| compound | space group | case | method | remark | result | experiment |
|---|---|---|---|---|---|---|
| NiAl$_2$ | P$\bar{6}$2m | - | HSE06 | - | calculated bandgap energy 0.00 eV | - |
| KBaBiWO6 | F-43m | - | PBEsol | - | frequency of the lowest Γ-point optical mode (negative values denote imaginary frequencies) -109.5 cm⁻¹ | - |
| MnRh$_2$Al$_3$ | P4/mmm | (001)-plane biaxial strain: +1.5% | HSE06 | - | V/N 13.9 Å^3/atom | - |
| AgZn2Al | I-4m2 | - | rVV10 | - | E$_{form}$ 0.02 eV/atom | - |
| InAl$_3$P$_3$As | Pmm2 | - | HSE06 | - | calculated minimum direct band gap 2.229 eV | - |
| CaAuP | Cmcm | - | MS-B86bl | - | V/N 21.3 Å^3/atom | CaAuP (P63/mmc): volume 20.47 Å³/atom (diffraction) |
| BiSbTe$_3$ | C2/m | - | vdW-DF2 | - | formation energy referenced to the P$\bar{3}$m1 phases of Sb$_2$Te$_3$ and Bi$_2$Te$_3$ 0.87 meV atom⁻¹ | - |
| LiNbO3-type lithium tantalate | - | - | HSE06 | - | calculated minimum direct band gap 4.917 eV | smallest direct gap 4.9 eV (298 K) |
| MgGe3O4 | I4mm | - | LDA | - | calculated bandgap energy 1.71 eV | - |
| IrIn$_6$ | P4/mmm | - | HSE06 | - | E$_{form}$ -0.08 eV/atom | - |
| Hf$_2$PtSe$_3$Te$_3$ | Cm | uniaxial strain ε = -3% along [010] | r2SCAN+D3(BJ) | - | energy relative to the unstrained structure 8.049 meV atom⁻¹; uniaxial stress (+ tensile, − compressive) -3.232 GPa | - |
| stannite copper zinc silicon sulfide | I$\bar{4}$2m | - | r2SCAN+SOC | - | effective mass of electrons 0.24 m0 | - |
| CdGa$_2$Te$_2$Se$_2$ | C2 | - | HISS+SOC | - | calculated bandgap energy 2.07 eV | - |
| Ba3Mg2Cu2P4 | P-3m1 | - | PET-MAD-S 1.6 (machine-learned potential) | - | elastic tensor component C$_{44}$ 40.87 GPa; Poisson's ratio ν$_H$ in the Hill approximation 0.227; v$_L$ (polycrystal) 4.877 km s⁻¹; transverse acoustic velocity v$_T$ in polycrystalline form 2.899 km s⁻¹; Debye temperature derived from elastic moduli 331.1 K | - |
| LaIrH6 | R-3m | -2.4% biaxial strain in the (11-20) plane | r²SCAN | - | calculated bandgap energy 2.78 eV | - |
| Ni$_5$Ag | P4/mmm | - | PET-OMat-S (machine-learned potential) | - | modulus of rigidity (Hill average) 68.05 GPa; VRH-averaged elastic modulus E 180.5 GPa; elastic tensor component C$_{11}$ 282.5 GPa; elastic tensor component C$_{12}$ 95.59 GPa; elastic tensor component C$_{13}$ 148.0 GPa; elastic tensor component C$_{33}$ 208.9 GPa | - |
| In$_5$AgS$_8$ | F$\bar{4}$3m | - | PBEsol | - | V/N 22.6 Å^3/atom | - |
| PoSe$_2$ | C2/m | - | vdW-DF2 | - | Γ-point frequency of the computational cell's topmost phonon branch 170.0 cm⁻¹ | - |
| Cs$_2$LaBiS$_4$ | P2/m | using the Cs$_2$LaBiSe$_4$ cell parameters | PBEsol | without LO-TO splitting | highest Γ-point phonon frequency 228 cm⁻¹ | - |
| Li$_5$InF$_8$ | I$\bar{4}$m2 | - | HSE06 | - | calculated bandgap energy 7.57 eV | - |
| Sr5MgO6 | C2/m | - | MACE-MPA-0 (machine-learned potential) | - | bulk elastic modulus 86 GPa | - |
| SrIn$_2$I$_4$ | C2/m | under 1 GPa pressure | DD-r2SCANH+SOC | - | calculated bandgap energy 3.28 eV | - |
| W$_2$SiP | P4mm | - | HSEsol | - | elastic tensor component C$_{13}$ 148.3 GPa; elastic tensor component C$_{33}$ 529.4 GPa; elastic tensor component C$_{44}$ 203.8 GPa; Poisson's ratio ν$_H$ in the Hill approximation 0.206; v$_L$ (polycrystal) 6.437 km s⁻¹; transverse acoustic velocity v$_T$ in polycrystalline form 3.919 km s⁻¹ | - |
| In$_2$Ga$_2$AsP$_2$Sb | P2 | - | r²SCAN | - | frequency of the lowest Γ-point optical mode (negative values denote imaginary frequencies) 58.04 cm⁻¹ | - |